Calculated properties

Within DFT-r2SCAN, α-LiBi (spin-paired calculation) is found to have a B0 of 38 GPa. Al2Se3 [Cc] was studied in DFT-r2SCAN, where its B0 equals 33 GPa. ZrNi2Be2Si [P-62m] was studied in DFT-r2SCAN, where its B0 equals 168 GPa. Within DFT-r2SCAN, CaU3O10 [P1] is found to have a B0 of 55 GPa. Be7P2N8 [F-43m] was studied in DFT-PBE, where its B0 equals 240 GPa. Within r²SCAN+rVV10, SrBe3O4 [P-62c] is found to have a B0 of 150 GPa. BiAl2AsO6 [P-1] was studied in r²SCAN+rVV10, where its B0 equals 56 GPa. Within DFT-r2SCAN, TiMo3N3 [Pm-3m] is found to have a B0 of 329 GPa. Within r²SCAN+rVV10, La3(CN2)4I [P21/m] is found to have a B0 of 43 GPa. Within DFT-r2SCAN, V2Zn4O [R-3m] is found to have a B0 of 113 GPa. Within DFT-PBE, La2Ir3Si [R-3m] is found to have a B0 of 153 GPa. epsilon-FeO(OH) [Pmn21] was studied in r²SCAN+rVV10, where its B0 equals 145 GPa. When it is measured, the bulk modulus is 135 GPa (synchrotron X-ray diffraction).